In experiments on unstrained Al2Ti (Cmmm), the volume is 16.09 Å³/atom (diffraction). Within PET-OMAD-S (machine-learned potential), h-Al₂Ti (-2% uniaxial strain along [010]) is found to have an atomic volume of 15.4 Å³ per atom.

Within PET-OMAD-S (machine-learned potential), half-Heusler CoTiSb (-3% biaxial strain in the (111) plane) is found to have an atomic volume of 15.9 Å³ per atom.

Experimentally, unstrained SiO2 (P1) has a volume of 14.74 Å³/atom (diffraction). SiO₂ (P1) (+1% biaxial strain in the (001) plane) was studied in Tersoff (force field), where its atomic volume equals 18.8 Å³ per atom.

In experiments on unstrained GaCo (Pm-3m), the volume is 11.92 Å³/atom (diffraction). Within r²SCAN, B2 GaCo (Pm3̄m) (-1.6% uniaxial strain along [111]) is found to have an atomic volume of 11.5 Å³ per atom.